| Formula | Space group | System | Theory | Result | measured |
|---|---|---|---|---|---|
| RbNaPtF₆ | P312, trigonal | - | DFT (r2SCAN) | formation energy from the elements -2.3 eV atom⁻¹ | - |
| 1T-HfSe2 | P-3m1 | +3% shear strain between [1-100] and [0001] | mBEEF | computed lowest direct bandgap 1.764 eV | unstrained HfSe2 (1T, P-3m1): smallest direct gap = 2.02 eV (reflectivity) |